Formula & Space group & System & Functional & Result & expt. \\
\hline
tetragonal strontium hafnate & No. 140 & - & PBEsol+U & volume 13.4 Å³/atom & - \\
MoAl$_5$ & No. 182 & +2% strain applied along the [0001] axis & PBEsol & density of states within about 0.4 eV of the Fermi level 0.206 states/eV per atom; energy relative to the unstrained cell 4.773 meV/atom; uniaxial stress, positive in tension 4.957 GPa & - \\
Mg$_2$Cd & No. 225 & in the unit cell of Mg$_2$Sn & PBE & density of states within about 0.2 eV of the Fermi level 0.507 states/eV per atom; mean Fermi velocity 9.245 10⁵ m/s & - \\
GaAlAsSb & R3m & - & PBE & volume 27.2 Å³/atom & - \\
H2CdGeO4 & Pm & -3% biaxial strain in the (001) plane, other dimensions held & SevenNet-l3i5 (machine-learned potential) & energy relative to the unstrained cell 14.51 meV/atom; mean in-plane stress, positive in tension -9.542 GPa & - \\
EuIr$_2$C$_2$ & No. 70 & - & PBE+U & volume 14.7 Å³/atom & - \\
hafnium oxide & No. 61 & - & HSE06@PBE & computed band gap 5.81 eV & HfO2 (P21/c): band gap 5.9 eV \\
Ba$_2$ZrTiO$_6$ & No. 123 & - & PBEsol & mean electron mass 0.59 m_e & - \\